Calculations on tetragonal Sc₆YN₇ (space group I4/mmm) with r²SCAN+SOC yield an E_f of -2.13 eV/atom.
Calculations on SrAg2Al3 (space group P6/mmm) with HSE06 hybrid DFT yield a calculated E_g of 0.00 eV.
With r2SCAN meta-GGA, we obtain for Mg4RhCd (space group P4/mmm) an atomic volume of 18.9 Å3/atom.
With PBEsol+SOC, we obtain for BaCo2Ge2 (space group I4/mmm) an electronic DOS in a window of about ±0.2 eV centered on the Fermi energy of 0.402 states/eV per atom.
With PET-OMat-S (machine-learned potential), we obtain for tetragonal WVIr₂ (space group P4/mmm) a lowest optical phonon frequency at Γ (imaginary shown as negative) of 92.47 1/cm.
Calculations on orthorhombic CaMg₃AsSe₂Cl (space group Immm) with PET-OMAD-S (machine-learned potential) yield an E_f of -1.30 eV/atom.
Calculations on BaNiBr6 (space group R-3m) with r2SCAN meta-GGA yield a calculated density of 4.774 g/cm3, an average nearest-neighbor distance of 2.524 angstrom, an a of 10.02 angstrom, a c-axis length of 8.115 angstrom and a mean Ba-site bond distance (CN = 14) of 3.635 angstrom.
Experimentally, InP (F-43m) has a volume of 25.03 Å³/atom (diffraction). With DFT-LDA, we obtain for rock-salt InP an atomic volume of 19.8 Å3/atom.
Calculations on tetragonal MnPdNi₂ (space group P4/mmm) with DFT (PBEsol) yield an isotropic aggregate V_P of 5.759 km s⁻¹, a polycrystalline transverse sound velocity of 3.153 km s⁻¹ and a θ_D from elastic constants of 457.2 K.
With HSE06 hybrid DFT, we obtain for LiTaN2 (space group I-42d) a calculated E_g of 3.05 eV.
With DFT (PBEsol), we obtain for rhombohedral Cd₃Zn₂STe₄ (space group R3m) (remark: doubtful) a lattice thermal conductivity in the c direction at 300 K of 2.720 W/m-K.
When Zr2Ni (I4/mcm) is measured, the formation enthalpy is -93.5 kJ/mol (by direct synthesis calorimetry). Calculations on C16 Zr2Ni (space group I4/mcm) with r2SCAN meta-GGA yield an E_f of -0.31 eV/atom.
With SevenNet-l3i5 (machine-learned potential), we obtain for monoclinic NaInAs₂O₇ (space group C2) a Voigt–Reuss–Hill shear modulus of 33.57 GPa, an E_Hill of 88.95 GPa, a Poisson's ratio (Hill) of 0.325, an isotropic aggregate V_P of 5.468 km s⁻¹, a polycrystalline transverse sound velocity of 2.785 km s⁻¹ and a θ_D from elastic constants of 386.1 K.
With optB86b-vdW, we obtain for hexagonal HfTi₅N₆ (space group P6̄m2) an electronic DOS in a window of about ±0.4 eV centered on the Fermi energy of 0.377 states/eV per atom.
Calculations on rhombohedral In₂BiTe (space group R3̄m) with HSE06 hybrid DFT yield a θ_D from elastic constants of 165.5 K.
With rVV10, we obtain for Sn2GeSSe5 (space group P3m1) (+1.8% shear strain between [11-20] and [1-100]) a calculated E_g of 0.00 eV.
With HSE06 hybrid DFT, we obtain for rhombohedral Ga₃Al₅As₄Sb₄ (space group R3m) a calculated lowest direct bandgap of 0.565 eV.
With DFT (PBEsol), we obtain for MgMnPt4Au2N2 (space group I4/mmm) (on the lattice of MgMnNi4Au2N2) (remark: without LO-TO splitting) an ω_max(Γ) of 945 1/cm.
Calculations on rhombohedral Ag₃TaSSe₃ (space group R3m) with DFT (PBEsol) yield a C13 of 21.28 GPa, a C33 of 40.66 GPa, a C44 of 17.68 GPa, a Poisson's ratio (Hill) of 0.295, an isotropic aggregate V_P of 2.740 km s⁻¹ and a polycrystalline transverse sound velocity of 1.477 km s⁻¹.
Calculations on NiAs-type ScTe (+2% uniaxial strain along [1-100]) with HSE06 hybrid DFT yield an atomic volume of 25.6 Å3/atom.
Calculations on rhombohedral ZrNbC₂ (space group R3̄m) with DFT (PBEsol) yield a calculated E_g of 0.00 eV.
Calculations on tetragonal MnZnGe (space group P4/nmm) with SevenNet-0 (machine-learned potential) (remark: not the ground state) yield an E_f of -0.05 eV/atom.
Calculations on trigonal Li₂SrO₂ (space group P3̄m1) with SevenNet-l3i5 (machine-learned potential) yield a lowest optical phonon frequency at Γ (imaginary shown as negative) of 188.0 1/cm.
Calculations on orthorhombic Sc₄Sb₃S (space group Cmmm) (on the lattice of Sc4As3S) with DFT (PBEsol) yield a lowest optical phonon frequency at Γ (imaginary shown as negative) of 73.80 1/cm.
Experiment gives RuAl (Pm-3m) a volume of 13.39 Å³/atom (diffraction). Calculations on monoclinic RuAl (space group P2/m) with N12 yield an atomic volume of 13.7 Å3/atom.
With DFT (PBEsol), we obtain for cubic NiSn₂ (space group Fm3̄m) an E_f of -0.23 eV/atom.
Calculations on triclinic AlPS₃Se (space group P1) (+1.6% biaxial strain in the (001) plane) with PET-OMat-S+D3(BJ) (machine-learned potential) yield an atomic volume of 22.7 Å3/atom.
With HSE06 hybrid DFT, we obtain for cubic BaRuIn₃ (space group Pm3̄m) a Poisson's ratio (Hill) of 0.279, an isotropic aggregate V_P of 4.036 km s⁻¹, a polycrystalline transverse sound velocity of 2.234 km s⁻¹ and a θ_D from elastic constants of 245.0 K.
With r2SCAN meta-GGA, we obtain for Au2CuSbSe4 (space group I-42m) (at 0.5 GPa) an electronic DOS in a window of about ±0.2 eV centered on the Fermi energy of 0.418 states/eV per atom.
Calculations on hexagonal LiBa₂AgAs₂ (space group P6̄m2) (on the lattice of LiBa2AgP2) with r2SCAN meta-GGA yield an average nearest-neighbor distance of 2.866 angstrom and a mean As-site bond distance (CN = 3) of 2.598 angstrom.
Calculations on Ba2B2S5 (space group P1) with r2SCAN meta-GGA yield an E_f of -1.43 eV/atom.
With r2SCAN meta-GGA, we obtain for orthorhombic TiAl₂ (space group Cmmm) a lowest optical phonon frequency at Γ (imaginary shown as negative) of 225.4 1/cm.